Computed values

| crystal | space group | system | functional | remark | result | experiment |
|---|---|---|---|---|---|---|
| trigonal Cd₂CeO₂F₄ | #164 | - | the Bethe-Salpeter equation (on r2SCAN's bands) | - | Eb^BSE (lowest singlet exciton) 1.264 eV; E(first bright exciton) − E(S1) 103 meV; total oscillator strength of the lowest bright exciton 0.76 per nm³; lowest bright exciton oscillator strength for optimally polarised light 1.1 per nm³; singlet–triplet exchange splitting of the lowest exciton 174.5 meV | - |
| BaAgIn2Bi | I4mm | - | DFT-r2SCAN | - | mean atomic volume 30.3 Å3/atom | - |
| antifluorite K2Se | Fm-3m | temperature: 600, doping: 21 | a constant relaxation time in r2SCAN with spin-orbit coupling | - | Seebeck coefficient at 600 K and a hole concentration of 10²¹ cm⁻³ in the constant relaxation time approximation 270 μV/K | - |
| monoclinic thallium niobate | #15 | - | DFT-r2SCAN | - | net magnetization 0.00 μB per atom | - |
| α-gallium oxide | - | - | DFT-r2SCAN | - | formation enthalpy -2.07 eV per atom | Ga2O3 (C2/m): formation enthalpy -1080 kJ/mol, or -2.24 eV/atom (298 K) |
| LiInSi2As4 | Pc | - | r2SCAN+rVV10 | - | calculated density 4.36 g/cc; decomposition energy ΔEd (compound minus competing phases) 5 meV atom⁻¹; atomisation energy per atom 3.57 eV per atom | - |
| rhombohedral strontium nitride bromide | #166 | - | DFT-r2SCAN | - | mean atomic volume 24.5 Å3/atom | volume 24.37 Å³/atom (diffraction) |
| orthorhombic Sc₄GeSi₃ | #25 | wavelength: 633, thickness: 10 | DFT-PBEsol | - | minimum plasma frequency over polarization directions 2.20 eV; reflectance (633 nm) 43 %; plasmonic figure of merit −ε′/ε″ at 633 nm 0.00; lightness in CIE L*a*b* colour space 73; a* (+ red, − green) -3; color coordinate b* -2 | - |
| hexagonal Th₃Pt₅H (thorium platinum hydride) | #189 | - | DFT-PBEsol | - | mean atomic volume 19.1 Å3/atom | - |
| tetragonal KCu₂As₂ (potassium copper arsenide) | #139 | - | anisotropic Eliashberg theory in PBEsol | - | critical temperature within the anisotropic Migdal–Eliashberg formalism 0.0 K | - |
| trigonal ZnGeSe₂ | #156 | - | r2SCAN+rVV10 | - | net magnetization 0.00 μB per atom | - |
| monoclinic Ti₂O₇C₂ | #12 | gap: HSE06, wavelength: 589, thickness: 500 | r2SCAN+rVV10 with independent particles and HSE06's gap, where absorption reaches 1 per μm | - | threshold energy hν for an absorption coefficient of 1 per micron 4.06 eV | - |
| trigonal As₃O₃Br₃ | #157 | - | DFT-HSE06 | - | computed energy band gap 3.67 eV | - |
| Co2VSi | Fm-3m | - | DFT-r2SCAN | - | calculated density 7.33 g/cc; decomposition energy ΔEd (compound minus competing phases) -59 meV atom⁻¹; atomisation energy per atom 5.16 eV per atom; density of states at the Fermi level 0.67 per eV per atom | - |
| monoclinic Hf₂RbAsS₃ | #6 | - | DFT-PBE | - | net magnetization 0.00 μB per atom | - |
| CsAc2CuSe3S | Cmcm | - | DFT-r2SCAN | - | net magnetization 0.00 μB per atom | - |
| wolframite-type magnesium molybdate | - | - | DFT-r2SCAN | - | net magnetization 0.00 μB per atom | - |
| rhombohedral Li₁₈Cu₁₂P₁₃ (lithium copper phosphide) | #146 | - | DFT-r2SCAN | - | formation enthalpy -0.49 eV per atom | - |
| trigonal PdTe₃Se₂ | #164 | wavelength: 633, thickness: 10 | DFT-r2SCAN | - | minimum plasma frequency over polarization directions 1.82 eV; middle principal plasma frequency normalised by the highest 1; reflectance (633 nm) 78 %; plasmonic figure of merit −ε′/ε″ at 633 nm 0.89; lightness in CIE L*a*b* colour space 90; a* (+ red, − green) 0.00 | - |
| cubic Pd₂AlGe (palladium aluminum germanide) | #225 | - | r2SCAN, for the best-conducting or the mean polarisation | above a zero of ε1 at 3.80 eV that is too damped to count | first plasmon energy Ep (best-conducting or mean polarisation) 18.53 eV | - |
| Cs2CaH4 | I4/mmm | - | r2SCAN+rVV10 | - | calculated density 3.24 g/cc; decomposition energy ΔEd (compound minus competing phases) -4 meV atom⁻¹; atomisation energy per atom 2.35 eV per atom | - |
| orthorhombic Rb₂CS₃ | #42 | - | r2SCAN+rVV10 | - | formation enthalpy -0.68 eV per atom | - |
| rhombohedral Bi₂TeBr | #166 | - | optB86b-vdW | - | mean atomic volume 35.1 Å3/atom | - |
| rhombohedral Li₄BaP₂ (lithium barium phosphide) | #166 | - | DFT-r2SCAN | - | net magnetization 0.00 μB per atom | - |